{"compound": "tetragonal intermetallic MgHf2Sn", "space_group": "#123", "method": "r²SCAN", "C13 [GPa]": 72.48, "C33 [GPa]": 143.5, "C44 [GPa]": 81.53, "Hill-averaged Poisson ratio": 0.263, "polycrystalline longitudinal sound velocity [km/s]": 4.188, "transverse wave speed c_T in a polycrystalline solid [km/s]": 2.376}
{"compound": "monoclinic Mg2BN2Br", "space_group": "#15", "system": "at a pressure of 2 GPa", "method": "LAK", "V/N [A^3/atom]": 15.2}
{"compound": "cubic AgNa3Cl3Br", "space_group": "#221", "method": "LDA", "average ε_∞": 3.401, "orientationally averaged refractive index in the long-wavelength limit": 1.844, "extraordinary minus ordinary refractive index": 0.000}
{"compound": "body-centered cubic vanadium metal", "method": "AM05", "mean density of states in a window of roughly ±0.2 eV centred on E_F [states/eV per atom]": 1.737, "average Fermi velocity [10⁵ m/s]": 4.064, "intraband plasma frequency ω_p (isotropic average) [eV]": 8.415, "ρ × λ (directional average) [10⁻¹⁶ Ω m²]": 3.382, "measured": "plasma energy = 4.92 eV (from infrared Drude fit, optical)"}
{"compound": "tetragonal intermetallic NiCu2", "space_group": "#139", "system": "-1.6% uniaxial strain parallel to [110]", "method": "HSE", "min. optical phonon freq. at Γ (imag. as negative) [1/cm]": 142.7}
{"compound": "MoCo8", "space_group": "I4/mmm", "method": "GAM", "remark": "doubtful: it includes the strain energy of another functional's geometry", "ΔE_f [eV atom⁻¹]": 0.18}
{"compound": "orthorhombic cesium copper selenide (CsCuSe)", "space_group": "#63", "system": "+2.4% uniaxial strain parallel to [100]", "method": "HSE", "calculated lowest direct bandgap [eV]": 2.728, "energy relative to the unstrained structure [meV atom⁻¹]": 1.075, "uniaxial normal stress (compression negative) [GPa]": 0.382}
{"compound": "orthorhombic intermetallic ZrRhNiCu", "space_group": "#47", "system": "+4.5% uniaxial strain parallel to [001]", "method": "PBEsol+DMFT", "max. long-lived d moment (PM state) [Bohr magnetons]": 0.000, "max. instantaneous d moment [Bohr magnetons]": 1.180, "quasiparticle mass renormalisation": 1.067}
{"compound": "1T-SnSe2", "space_group": "P-3m1", "system": "+1.5% shear strain between [11-20] and [1-100]", "method": "r²SCAN+D3(BJ)", "min. optical phonon freq. at Γ (imag. as negative) [1/cm]": 122.0}
{"compound": "Cd2SnGeP4", "space_group": "I-4", "system": "+1.2% biaxial strain in the (100) plane", "method": "DD-RSH-CAM+SOC", "calculated lowest direct bandgap [eV]": 1.278}
{"compound": "rhombohedral MgSrC2O6", "space_group": "#148", "system": "-1% equibiaxial strain in (0001)", "method": "HSE", "calculated band gap [eV]": 7.05}
{"compound": "ScAgMo2O8", "space_group": "I-4m2", "system": "at 7.5 GPa", "method": "mBJ", "calculated band gap [eV]": 1.09}
{"compound": "Zn2InGa3O8", "space_group": "R-3m", "method": "r²SCAN+D3(BJ)-ATM", "min. optical phonon freq. at Γ (imag. as negative) [1/cm]": 105.8, "average ε_∞": 3.955, "orientationally averaged refractive index in the long-wavelength limit": 1.989, "extraordinary minus ordinary refractive index": 0.034}
{"compound": "Zn2GaPN4", "space_group": "I-4", "system": "+1% biaxial strain in the (001) plane", "method": "r²SCAN+D4", "energy relative to the unstrained structure [meV atom⁻¹]": 1.669, "mean in-plane stress (negative in compression) [GPa]": 2.519}
{"compound": "wurtzite MgSe", "space_group": "P63mc", "method": "PBEsol+D3(BJ)+SOC", "min. optical phonon freq. at Γ (imag. as negative) [1/cm]": 50.79}
{"compound": "H-lanthanum orthoborate", "method": "GGA-PBEsol", "V/N [A^3/atom]": 12.6, "measured": "volume = 12.86 Å³/atom (diffraction)"}
{"compound": "Ir", "space_group": "R-3m", "method": "GGA-PBEsol", "mean density of states in a window of roughly ±0.2 eV centred on E_F [states/eV per atom]": 1.060, "average Fermi velocity [10⁵ m/s]": 5.395, "arithmetic mean of the Voigt and Reuss shear moduli [GPa]": 191.8, "Young's modulus E in the Hill approximation [GPa]": 494.1, "total energy with respect to the face-centered cubic phase [meV atom⁻¹]": 54.24, "Hill-averaged Poisson ratio": 0.288, "measured": "Ir (A1 (fcc), Fm-3m): Poisson's ratio = 0.262; Ir (Fm-3m): shear modulus = 200 GPa, Young's modulus = 517 GPa (polycrystal, annealed)"}
{"compound": "Cu3Au-type Pt3Zn", "method": "HSE", "remark": "without LO-TO splitting", "highest phonon wavenumber at q = 0 (without LO–TO splitting) [1/cm]": 199}
{"compound": "tetragonal intermetallic Mo2RhAl", "space_group": "#123", "method": "GGA-PBEsol", "mean density of states in a window of roughly ±0.2 eV centred on E_F [states/eV per atom]": 0.576, "average Fermi velocity [10⁵ m/s]": 3.591}
{"compound": "CuAu-I AlGaAs2", "method": "r²SCAN", "V/N [A^3/atom]": 22.8}
{"compound": "tetragonal intermetallic CaMgZn2Al", "space_group": "#119", "method": "SG4", "mean density of states in a window of roughly ±0.2 eV centred on E_F [states/eV per atom]": 0.490}
{"compound": "rock-salt lead monotelluride", "space_group": "#225", "system": "+0.75% uniaxial strain parallel to [110]", "method": "r²SCAN+SOC", "V/N [A^3/atom]": 34.8, "measured": "unstrained PbTe (Fm-3m): volume = 29.18 Å³/atom (diffraction)"}
{"compound": "monoclinic calcium metavanadate", "space_group": "#12", "method": "optPBE-vdW", "ΔE_f [eV atom⁻¹]": -2.84, "measured": "formation enthalpy = -2329.3 kJ/mol, or -2.6824 eV/atom (single crystal, 298 K)"}
{"compound": "orthorhombic intermetallic NbNiIrPt", "space_group": "#47", "method": "PBEsol+SOC", "mean density of states in a window of roughly ±0.2 eV centred on E_F [states/eV per atom]": 0.393}